MoWS2Se2 in P-6m2, No. 187 by LDA => hole effective mass (harmonic mean over directions) 0.748 m_0
BaSrTi2O6 (barium strontium titanium oxide) in Fm-3m, No. 225 by PBEsol (remark: doubtful) => hole effective mass (harmonic mean over directions) 1.125 m_0
SrPbTi2O6 (strontium lead titanium oxide) in Imm2, No. 44, +3% uniaxial strain parallel to [001] by LDA+U => hole effective mass (harmonic mean over directions) 1.130 m_0
GaAl2P2As in Cm, No. 8 by AM05 => hole effective mass (harmonic mean over directions) 0.353 m_0
B2AlSb3 in Imm2, No. 44 by r2SCAN => hole effective mass (harmonic mean over directions) 0.179 m_0, shear modulus (VRH average) 59.20 GPa, Hill Young's modulus EH 143.0 GPa, VRH Poisson's ratio 0.208, HV (empirical estimate) 8.939 GPa
ScTaO4 (scandium tantalum oxide) in P-4m2, No. 115 by BLYP => hole effective mass (harmonic mean over directions) 1.226 m_0
In2YAl3N6 (indium yttrium aluminum nitride) in Cm, No. 8, (001) biaxial strain, ε = +0.5% by PBEsol => hole effective mass (harmonic mean over directions) 1.374 m_0, strain energy 0.478 meV per atom, average in-plane stress (σxx + σyy)/2 (tensile > 0) 1.264 GPa
β-HgCu2I4, +1.2% uniaxial strain parallel to [110] by PBE => hole effective mass (harmonic mean over directions) 0.462 m_0, strain energy 0.390 meV per atom, uniaxial stress σ (positive in tension) 0.328 GPa
Al3B5N8 in Cm, -1% uniaxial strain along [100] by optB88-vdW => hole effective mass (harmonic mean over directions) 0.748 m_0
ordered Sn0.5Si0.5O2 in P2, No. 3 by PBE => hole effective mass (harmonic mean over directions) 4.445 m_0
ordered Mg0.5Zn0.5O in C2/m, No. 12, -2.4% uniaxial strain parallel to [100] by LDA (remark: doubtful) => hole effective mass (harmonic mean over directions) 0.932 m_0
CaSrTi2O6 (calcium strontium titanium oxide) in Pmm2, No. 25 by r2SCAN (remark: doubtful) => hole effective mass (harmonic mean over directions) 1.280 m_0
Mg3CdZn2Se6 in P3m1, +3.38% shear strain between [1-100] and [0001] by PBE => hole effective mass (harmonic mean over directions) 0.448 m_0, strain energy 1.398 meV per atom, stress in shear 0.500 GPa
PbCdSe2 (lead cadmium selenide) in R-3m, No. 166 by r2SCAN => hole effective mass (harmonic mean over directions) 0.470 m_0
NbVS5 in Pmn21 by PBE => hole effective mass (harmonic mean over directions) 1.184 m_0
Pb4S2SeTe, sheet by PBEsol => hole effective mass (harmonic mean over directions) 0.200 m_0
ordered GaTe0.25Se0.75 in P3m1, No. 156 by PBE+D3(BJ) => hole effective mass (harmonic mean over directions) 0.150 m_0, shear modulus (VRH average) 18.71 GPa, Hill Young's modulus EH 46.63 GPa, elastic stiffness constant C11 86.20 GPa, elastic stiffness constant C12 23.55 GPa
FeP2 (iron phosphide) in Pnnm, No. 58, keeping the FeAs2 lattice by PBEsol (remark: doubtful: the gap is so narrow that the bands may be inverted) => hole effective mass (harmonic mean over directions) 3.597 m_0
YInN2 in R-3m by WC => hole effective mass (harmonic mean over directions) 0.610 m_0
Ca4P2O in I4/mmm, No. 139, (110) biaxial strain, ε = +2.25% by PBE => hole effective mass (harmonic mean over directions) 0.425 m_0
Pb3ZrTi2O9 (lead zirconium titanium oxide) in Pmm2, No. 25, (001) biaxial strain, ε∥ = +2%, ε⊥ = 0 by PBE (remark: doubtful) => hole effective mass (harmonic mean over directions) 0.651 m_0
cubic NbAgO3 by PBE+SOC => hole effective mass (harmonic mean over directions) 1.654 m_0
thortveitite-type In2Ge2O7, (010) biaxial strain, ε = +2.4% by PBE+D3 => hole effective mass (harmonic mean over directions) 1.025 m_0
Sr2CaMoO6 (strontium calcium molybdenum oxide) in Fm-3m, No. 225 by PBE (remark: doubtful) => hole effective mass (harmonic mean over directions) 1.616 m_0
Hf2SnO6 (hafnium tin oxide) in P-3m1, No. 164 by r2SCAN => hole effective mass (harmonic mean over directions) 0.965 m_0
YScInN3 in P3m1 by r2SCAN => hole effective mass (harmonic mean over directions) 0.617 m_0, shear modulus (VRH average) 109.8 GPa, Hill Young's modulus EH 275.3 GPa, elastic stiffness constant C11 361.7 GPa, elastic stiffness constant C12 111.5 GPa
cubic PbCsBr3 in Pm-3m, No. 221, (001) biaxial strain, ε = +1.5% by LAK => hole effective mass (harmonic mean over directions) 0.230 m_0, average in-plane stress (σxx + σyy)/2 (tensile > 0) 0.769 GPa [measured: unstrained PbCsBr3 (Pnma): hole mass = 0.24 m_e (single crystal, angle-resolved photoelectron spectroscopy)]
ordered W0.5Mo0.5S3 in P21, No. 4 by PBEsol => hole effective mass (harmonic mean over directions) 0.974 m_0
Li3PO4 in I4/mmm, No. 139 by PBE => hole effective mass (harmonic mean over directions) 1.624 m_0
ferroelectric TaLiO3 in R3c, No. 161, (0001) biaxial strain, ε = -1.2% by GLLB-SC (remark: doubtful) => hole effective mass (harmonic mean over directions) 2.053 m_0
Pt2SnS2Te3Se, two-dimensional (2D) nanosheet, +2.4% uniaxial strain along the shortest lattice vector, other dimensions fixed by PBEsol => hole effective mass (harmonic mean over directions) 0.851 m_0, strain energy 4.675 meV per atom, in-plane uniaxial stress (+ tensile, − compressive) 1.570 N/m
In2Ga2Al3P7 (indium gallium aluminum phosphide) in I-4m2, No. 119, -1% uniaxial strain parallel to [001] by PBEsol => hole effective mass (harmonic mean over directions) 0.258 m_0, strain energy 0.523 meV per atom, uniaxial stress σ (positive in tension) -0.746 GPa